DFT results

Compound	Symmetry	System	Theory	Remark	Result	lab value
Ca2PbO4	Pbam	temperature: 300 K	r²SCAN	-	lattice thermal conductivity 7.9 W/(m·K); isotopically pure lattice thermal conductivity 7.9 W/(m·K); lattice thermal conductivity at a grain size of 100 nm 5.2 W/(m·K); lattice thermal diffusivity (D_lat) 3.2 mm²/s; volumetric specific heat at constant volume 2.49 MJ/(m³ K); anharmonic phonon linewidth as a percentage of phonon frequency (weighted by heat capacity) 1.9	-
MgCdS2	Pna21	temperature: 300 K	r²SCAN	-	lattice thermal conductivity 6.9 W/(m·K); isotopically pure lattice thermal conductivity 7.1 W/(m·K); lattice thermal conductivity at a grain size of 100 nm 2.7 W/(m·K); lattice thermal diffusivity (D_lat) 4.4 mm²/s; volumetric specific heat at constant volume 1.56 MJ/(m³ K); anharmonic phonon linewidth as a percentage of phonon frequency (weighted by heat capacity) 1.4	-
CoAs2O4	P42/m	at 600 K	r2SCAN+U	-	lattice thermal conductivity 2.7 W/(m·K); isotopically pure lattice thermal conductivity 2.7 W/(m·K); lattice thermal conductivity at a grain size of 100 nm 2.2 W/(m·K); lattice thermal diffusivity (D_lat) 0.98 mm²/s; volumetric specific heat at constant volume 2.72 MJ/(m³ K); anharmonic phonon linewidth as a percentage of phonon frequency (weighted by heat capacity) 4.4	-
2H delafossite CuFeO2	-	temperature: 300 K	r2SCAN+U	-	lattice thermal conductivity 23 W/(m·K); isotopically pure lattice thermal conductivity 23 W/(m·K); lattice thermal conductivity at a grain size of 100 nm 11 W/(m·K); lattice thermal diffusivity (D_lat) 7.9 mm²/s; volumetric specific heat at constant volume 2.87 MJ/(m³ K); anharmonic phonon linewidth as a percentage of phonon frequency (weighted by heat capacity) 1.8	CuFeO2 (R-3m): thermal conductivity = 6 W/(m K) (304 K)
CdZnTe2	P-4m2	temperature: 300 K	r2SCAN+rVV10	-	lattice thermal conductivity 5.6 W/(m·K); isotopically pure lattice thermal conductivity 5.7 W/(m·K); lattice thermal conductivity at a grain size of 100 nm 3.0 W/(m·K); lattice thermal diffusivity (D_lat) 4.4 mm²/s; volumetric specific heat at constant volume 1.29 MJ/(m³ K); anharmonic phonon linewidth as a percentage of phonon frequency (weighted by heat capacity) 1.5	Cd0.5Zn0.5Te (alloy, F-43m): thermal conductivity = 2.473 W/(m K) (295 K, photopyroelectric diffusivity and effusivity)
Ba3LaBiS6	R-3c	at 600 K	r2SCAN+rVV10	-	lattice thermal conductivity 0.81 W/(m·K); isotopically pure lattice thermal conductivity 0.81 W/(m·K); lattice thermal conductivity at a grain size of 100 nm 0.72 W/(m·K); lattice thermal diffusivity (D_lat) 0.57 mm²/s; volumetric specific heat at constant volume 1.43 MJ/(m³ K); anharmonic phonon linewidth as a percentage of phonon frequency (weighted by heat capacity) 7.2	-
CaNiPt3O8	R-3m	temperature: 300 K	r2SCAN+U	-	lattice thermal conductivity 22 W/(m·K); isotopically pure lattice thermal conductivity 22 W/(m·K); lattice thermal conductivity at a grain size of 100 nm 11 W/(m·K); lattice thermal diffusivity (D_lat) 9.9 mm²/s; volumetric specific heat at constant volume 2.23 MJ/(m³ K); anharmonic phonon linewidth as a percentage of phonon frequency (weighted by heat capacity) 1.0	-
Sr2PbF6	Immm	at 300 K	r²SCAN	-	lattice thermal conductivity along the a axis 3.3 W/(m·K); b-direction phonon thermal conductivity kph 2.5 W/(m·K); lattice thermal conductivity along [001] 2.5 W/(m·K)	-
SiS	Cmc21	at 600 K	r2SCAN+rVV10	-	lattice thermal conductivity along the a axis 9.1 W/(m·K); b-direction phonon thermal conductivity kph 0.64 W/(m·K); lattice thermal conductivity along [001] 7.0 W/(m·K)	-
NdSe2	P21/c	at 600 K	r2SCAN+rVV10	-	lattice thermal conductivity 1.3 W/(m·K); isotopically pure lattice thermal conductivity 1.3 W/(m·K); lattice thermal conductivity at a grain size of 100 nm 1.1 W/(m·K); lattice thermal diffusivity (D_lat) 0.78 mm²/s; volumetric specific heat at constant volume 1.66 MJ/(m³ K); anharmonic phonon linewidth as a percentage of phonon frequency (weighted by heat capacity) 3.1	-
NaCa2Al2(PO4)2(OH)F4·2H2O	P21/m	at 600 K	r²SCAN	-	lattice thermal conductivity along the a axis 1.9 W/(m·K); b-direction phonon thermal conductivity kph 1.8 W/(m·K); lattice thermal conductivity along [001] 1.5 W/(m·K)	-
Cu4CdZnSn2S8	P-42m	temperature: 300 K	r²SCAN	-	lattice thermal conductivity along the a axis 7.3 W/(m·K); b-direction phonon thermal conductivity kph 7.3 W/(m·K); lattice thermal conductivity along [001] 5.9 W/(m·K)	-
AgZn2AlO4	I-42m	temperature: 300 K	r²SCAN	-	lattice thermal conductivity along the a axis 4.5 W/(m·K); b-direction phonon thermal conductivity kph 4.5 W/(m·K); lattice thermal conductivity along [001] 3.7 W/(m·K)	-
Hf3Ni3As4	I-43d	at 600 K	r²SCAN	-	lattice thermal conductivity 1.6 W/(m·K); isotopically pure lattice thermal conductivity 1.6 W/(m·K); lattice thermal conductivity at a grain size of 100 nm 1.2 W/(m·K); lattice thermal diffusivity (D_lat) 0.61 mm²/s; volumetric specific heat at constant volume 2.58 MJ/(m³ K); anharmonic phonon linewidth as a percentage of phonon frequency (weighted by heat capacity) 2.6	-
Cu2SnS3	Cc	at 300 K	r²SCAN	-	lattice thermal conductivity 5.9 W/(m·K); isotopically pure lattice thermal conductivity 5.9 W/(m·K); lattice thermal conductivity at a grain size of 100 nm 2.8 W/(m·K); lattice thermal diffusivity (D_lat) 3.1 mm²/s; volumetric specific heat at constant volume 1.91 MJ/(m³ K); anharmonic phonon linewidth as a percentage of phonon frequency (weighted by heat capacity) 2.6	thermal conductivity = 2.38 W/(m K) (polycrystal, 94% dense, 323 K, less the electrons' part, laser flash)
BaPt2S4	P21/m	temperature: 300 K	r²SCAN	-	lattice thermal conductivity along the a axis 2.9 W/(m·K); b-direction phonon thermal conductivity kph 4.4 W/(m·K); lattice thermal conductivity along [001] 1.8 W/(m·K)	-
CsMnGa2(PO4)3·2H2O	C2/c	temperature: 300 K	r2SCAN+U	-	lattice thermal conductivity along the a axis 1.7 W/(m·K); b-direction phonon thermal conductivity kph 1.6 W/(m·K); lattice thermal conductivity along [001] 2.1 W/(m·K)	-
Al2GeO4	Ama2	at 600 K	r²SCAN	-	lattice thermal conductivity 5.3 W/(m·K); isotopically pure lattice thermal conductivity 5.3 W/(m·K); lattice thermal conductivity at a grain size of 100 nm 3.9 W/(m·K); lattice thermal diffusivity (D_lat) 2.0 mm²/s; volumetric specific heat at constant volume 2.69 MJ/(m³ K); anharmonic phonon linewidth as a percentage of phonon frequency (weighted by heat capacity) 2.8	-
Cd4Te3Se	R3m	at 300 K	r2SCAN+rVV10	-	lattice thermal conductivity 3.3 W/(m·K); isotopically pure lattice thermal conductivity 3.4 W/(m·K); lattice thermal conductivity at a grain size of 100 nm 1.9 W/(m·K); lattice thermal diffusivity (D_lat) 2.7 mm²/s; volumetric specific heat at constant volume 1.22 MJ/(m³ K); anharmonic phonon linewidth as a percentage of phonon frequency (weighted by heat capacity) 3.2	-
La2O(CN2)2	C2/c	temperature: 600 K	r²SCAN	-	lattice thermal conductivity 1.9 W/(m·K); isotopically pure lattice thermal conductivity 1.9 W/(m·K); lattice thermal conductivity at a grain size of 100 nm 1.6 W/(m·K); lattice thermal diffusivity (D_lat) 0.74 mm²/s; volumetric specific heat at constant volume 2.54 MJ/(m³ K); anharmonic phonon linewidth as a percentage of phonon frequency (weighted by heat capacity) 6.3	-
BaMnSi2S6	C2/c	at 300 K	r²SCAN	-	lattice thermal conductivity along the a axis 1.3 W/(m·K); b-direction phonon thermal conductivity kph 1.0 W/(m·K); lattice thermal conductivity along [001] 1.8 W/(m·K)	-
Co3Ru	P-6m2	temperature: 600 K	r²SCAN	metallic, and in good metals electrons carry most of the heat; by PBEsol, their part is 46 W/(m K) at 300 K; the lattice part leaves out scattering by electrons, so may be too high	lattice thermal conductivity along the a axis 4.2 W/(m·K); b-direction phonon thermal conductivity kph 4.2 W/(m·K); lattice thermal conductivity along [001] 3.1 W/(m·K)	-
Nd2MoO4(SeO3)2	P-1	temperature: 300 K	r²SCAN	-	lattice thermal conductivity along the a axis 2.8 W/(m·K); b-direction phonon thermal conductivity kph 3.0 W/(m·K); lattice thermal conductivity along [001] 2.2 W/(m·K)	-
TiGe2O6	C2/c	temperature: 300 K	r²SCAN	-	lattice thermal conductivity 3.3 W/(m·K); isotopically pure lattice thermal conductivity 3.3 W/(m·K); lattice thermal conductivity at a grain size of 100 nm 2.8 W/(m·K); lattice thermal diffusivity (D_lat) 1.5 mm²/s; volumetric specific heat at constant volume 2.28 MJ/(m³ K); anharmonic phonon linewidth as a percentage of phonon frequency (weighted by heat capacity) 2.7	-